Simulation summary

Within PBE0, SnTeS4 [P2/m] is found to have a computed bandgap of 1.98 eV.

Within SCAN+rVV10, La2NiPtSi2 [Pc] is found to have a density of states N(E) averaged over approximately EF ± 0.4 eV of 0.671 states/eV per atom and an enthalpy of mixing ΔH_mix from the I41md end members LaNiSi and LaPtSi of 0.647 meV/atom.

Within r²SCAN, NaBiSeTe [R3m] is found to have a computed bandgap of 1.51 eV.

Within r²SCAN, Hf4CN [I-4m2] is found to have a ρ0 × λ (∥ c) of 16.66 10⁻¹⁶ Ω m².

Within r²SCAN, NaHgBiF6 [P3] is found to have a mean atomic volume of 13.0 A^3/atom.

Sc2GaAlN4 [P3m1] was studied in v2-sregTM, where its effective mass of electrons equals 0.29 mₑ.

Within r²SCAN, BaAgSb [I41md] is found to have a mean atomic volume of 32.1 A^3/atom. As measured, BaAgSb (P63/mmc) has a volume of 30.99 Å³/atom (diffraction).

Ba2GeI6 [R-3m] was studied in LDA, where its computed bandgap equals 1.32 eV.

HfRu2In [P4/mmm] was studied in r²SCAN, where its unit-cell edge length a equals 4.489 Å, its lattice constant c equals 3.270 Å, its volumetric mass density equals 12.49 g/cm^3 and its average nearest-neighbor distance equals 2.777 Å.

Ir2ZnGa [P4/mmm] was studied in r²SCAN, where its bulk resistivity at room temperature equals 3.0 μΩ cm.

Within GGA-PBEsol, NbW3CN3 [P3m1] is found to have a density of states N(E) averaged over approximately EF ± 0.2 eV of 0.381 states/eV per atom, a Hill-averaged shear modulus GH of 194.3 GPa, a modulus of elasticity (Hill average) of 498.6 GPa, a c11 of 656.5 GPa, a c12 of 204.9 GPa and a c13 of 243.9 GPa.

Zr2Si2TeSe [P4mm] ((110) plane strained biaxially by -2%) was studied in r²SCAN, where its density of states N(E) averaged over approximately EF ± 0.2 eV equals 0.118 states/eV per atom, its total energy per atom referenced to zero strain equals 8.836 meV/atom and its average in-plane normal stress (+ tensile, − compressive) equals -3.652 GPa.

Cu5Si [P-62m] ([11-20] axis strained uniaxially by -2%) was studied in PET-MAD-S 1.6 (machine-learned potential), where its total energy per atom referenced to zero strain equals 2.382 meV/atom and its stress along the uniaxial loading direction (positive for tension) equals -3.247 GPa.

wurtzite ZnTe [P63mc] was studied in BEEF-vdW, where its mean atomic volume equals 30.2 A^3/atom. When it is measured, the volume is 27.59 Å³/atom (diffraction).

VRh [Pm-3m] was studied in BLYP, where its density of states N(E) averaged over approximately EF ± 0.2 eV equals 1.621 states/eV per atom, its mean magnitude of the group velocity on the Fermi surface equals 2.722 10⁵ m/s, its spin polarisation in the vicinity of the Fermi level equals 60.69 % and its largest atomic spin magnetic moment equals 1.377 Bohr magnetons.

AlTe [R3m] (under 8 GPa pressure) was studied in r2SCAN+rVV10, where its mean atomic volume equals 26.2 A^3/atom.

Sn3SiO8 [P3] was studied in MACE-MPA-0+D3(BJ) (machine-learned potential), where its mean atomic volume equals 21.5 A^3/atom.

SrPd2In [R-3m] was studied in GGA-PBEsol, where its formation enthalpy equals -0.62 eV atom⁻¹.

Within DD-PBE0, SiS2 [P6322] is found to have a computed minimum direct band gap of 3.248 eV.

Within HSEsol+SOC, LiThNTe [R-3m] is found to have a computed bandgap of 1.45 eV.

Ag2AlGaS2Te2 [P1] was studied in HSE, where its effective mass of electrons equals 0.16 mₑ.

Within TASK, CaMg2Te3 [Immm] is found to have an effective mass of electrons of 0.41 mₑ.

Ag2SrO2 [C2/c] was studied in OFR2 (remark: doubtful), where its harmonic average of the effective mass of holes over crystal directions equals 0.516 mₑ.

Within SevenNet-l3i5 (machine-learned potential), BaPtCuZn [R3m] (remark: without LO-TO splitting) is found to have a top zone-centre optical mode of 207 cm^-1.

GaAl5PAs5 [P3m1] was studied in HSE, where its unit-cell edge length a equals 3.985 Å, its lattice constant c equals 19.65 Å, its volumetric mass density equals 3.749 g/cm^3 and its average nearest-neighbor distance equals 2.435 Å.

GdSnN [P4/nmm] (under 1 GPa pressure) was studied in r²SCAN, where its mean atomic volume equals 21.9 A^3/atom.

BaCu2O2 [I41/amd] (under 9 GPa pressure) was studied in LDA, where its computed minimum direct band gap equals 1.388 eV.

Pb2SnSTe2 [P3m1] ((0001) in-plane biaxial strain of +1.6%, no out-of-plane cell relaxation) was studied in GGA-PBEsol, where its computed bandgap equals 0.28 eV.

ScYTa2O8 [P2] was studied in HSE, where its computed minimum direct band gap equals 5.898 eV, its Hill-averaged shear modulus GH equals 63.96 GPa, its modulus of elasticity (Hill average) equals 169.3 GPa, its Poisson's ratio (Voigt–Reuss–Hill average) equals 0.324, its aggregate compressional wave velocity VP equals 5.885 km/s and its polycrystalline transverse sound velocity equals 3.004 km/s.

Within HISS, SnPtS3Te [P3m1] is found to have a computed bandgap of 0.00 eV.

Mg3CdTeS3 [R3m] (+0.5% uniaxial strain along [11-20]) was studied in GGA-PBEsol, where its mean atomic volume equals 25.4 A^3/atom.

BeAg2TiS4 [I-42m] was studied in HSE (remark: without LO-TO splitting), where its top zone-centre optical mode equals 486 cm^-1.